Li3Cd in Fm-3m, no. 225 was studied in LDA, where its volume equals 16.5 Å³ per atom.

TaNb4C5 in C2/m, no. 12 was studied in PBEsol, where its mean distance from the C site to its 6 nearest neighbours equals 2.223 Å.

Sr6V3MnO14 in Amm2 was studied in PBE+U, where its net moment equals 0.17 μB per atom.

Within r2SCAN, Ti3SnO8 in Immm, no. 71 is found to have a volume of 10.8 Å³ per atom.

wurtzite CdTe in P6_3mc, no. 186 was studied in PBE0@PBE, where its computed band gap equals 2.24 eV. Experimentally, CdTe (P63mc) has a band gap of 1.47 eV (film, UV-Vis absorption).

Within PBE, a sheet of Mo2SeTe3 (-1% uniaxial strain along a shortest lattice vector) is found to have a lattice constant a of 3.452 Å, a lattice constant b of 6.048 Å, a mean distance to the nearest neighbour of 2.636 Å, a height between the outermost atoms of 3.697 Å, a shortest distance from Te to its first shell of neighbours of 2.715 Å and a longest distance from Te to its first shell of neighbours of 2.738 Å.

Within PET-MAD-S 1.6 (machine-learned potential), TiZrMoSi6 in P2, no. 3 is found to have an energy of formation of -0.45 eV per atom.

Within PBEsol, CdMnSe2 in Cm, no. 8 is found to have a lattice constant a of 7.173 Å, a lattice constant b of 4.213 Å, a lattice constant c of 6.841 Å, a density of 5.226 g/cm³, a mean distance to the nearest neighbour of 2.519 Å and a β of the conventional cell of 90.62 °.